First-principles data

compound & symmetry & case & theory & refractive index at 589 nm with excitons & measured \\
\hline
GaInO$_{6}$Sc$_{2}$ & No. 164 & - & HSE06+BSE & 2.137 & - \\
SiC & P3m1 & +3% uniaxial strain along [11-20] & HSE06+BSE & 2.723 & unstrained SiC (P63mc): refractive index 2.68 (single crystal, single value for birefringent crystal) \\
HfO$_{4}$Sn & No. 141 & - & HSE06+BSE & 2.145 & - \\
HfO$_{3}$Zn & No. 161 & - & G0W0+BSE & 2.102 & - \\
ordered Ge$_{0.5}$Si$_{0.5}$O$_{2}$ & No. 65 & -3% biaxial strain in (001), no Poisson relaxation & HSE06+BSE & 1.894 & - \\
Ba$_{2}$GeO$_{6}$Zr & No. 225 & in the Ba$_{2}$ZrSnO$_{6}$ lattice & HSE06+BSE & 2.191 & - \\
S$_{3}$SiZn & No. 148 & - & G0W0+BSE & 2.787 & - \\
Al$_{2}$BaGa$_{2}$O$_{8}$Sr & No. 147 & - & HSE06+BSE & 1.854 & - \\
AlInN$_{3}$Sc & No. 156 & - & HSE06+BSE & 2.842 & - \\
CsSn2F5 & I4/mmm & on the lattice of CsPb2F5 & HSE06+BSE & 2.192 & - \\
InN$_{3}$Sc$_{2}$ & No. 164 & ε_[0001] = +1%, uniaxial & G0W0+BSE & 3.134 & - \\
GaLiMg$_{2}$S$_{4}$ & No. 121 & - & HSE06+BSE & 2.248 & - \\
post-perovskite MgGeO3 & Cmcm & - & HSE06+BSE & 1.927 & MgGeO3 (phase not stated): refractive index 1.755 (at 589 nm, middle principal value) \\
Zn2HfO4 & C2/m & - & HSE06+BSE & 2.049 & - \\
CsNaH2I4 & I422 & - & HSE06+BSE & 2.244 & - \\
ilmenite-type calcium stannate & - & biaxially strained by +2% in the (0001) plane & HSE06+BSE & 2.047 & - \\
GaIn$_{2}$K$_{3}$O$_{6}$ & No. 12 & - & HSE06+BSE & 2.011 & - \\
ScTi2TaO8 & I-4m2 & - & HSE06+BSE & 2.370 & - \\
FGaSe & No. 160 & at a pressure of 6 GPa & HSE06+BSE & 2.491 & - \\
AlGaLa$_{2}$O$_{6}$ & No. 148 & - & HSE06+BSE & 2.158 & - \\
At$_{3}$Ba$_{4}$BrH$_{4}$ & No. 107 & - & HSE06+BSE & 2.312 & - \\
beryllium selenide & No. 136 & - & HSE06+BSE & 2.603 & - \\
B3 aluminum phosphide & - & biaxially strained by -1% in the (110) plane & HSE06+BSE & 3.103 & unstrained AlP (F-43m): refractive index 2.97 (at the band-gap energy) \\
sinoite (disilicon dinitride oxide) & - & biaxially strained by +4.5% in the (001) plane & HSE06+BSE & 1.941 & unstrained Si2N2O (Cmc21): refractive index 1.855 (at 589 nm, middle principal value) \\
O$_{4}$Sc$_{2}$Zn spinel & - & - & HSE06+BSE & 2.128 & - \\
cadmium hafnate & No. 63 & - & HSE06+BSE & 2.278 & - \\
ordered In$_{0.5}$Al$_{1.5}$O$_{3}$ & No. 148 & - & HSE06+BSE & 1.868 & - \\
KAlS2 & Ama2 & - & HSE06+BSE & 2.014 & - \\
Al$_{2}$Ba$_{2}$MgO$_{6}$ & No. 166 & - & HSE06+BSE & 2.012 & - \\
BaF$_{3}$Fr & No. 161 & - & HSE06+BSE & 1.610 & - \\
Ba$_{2}$O$_{6}$PbZr & No. 225 & ε_[111] = +0.5%, uniaxial & HSE06+BSE & 2.230 & - \\
ordered Mg$_{0.75}$Zn$_{0.25}$O & No. 65 & +2% biaxial strain in (001), no Poisson relaxation & G0W0+BSE & 1.867 & - \\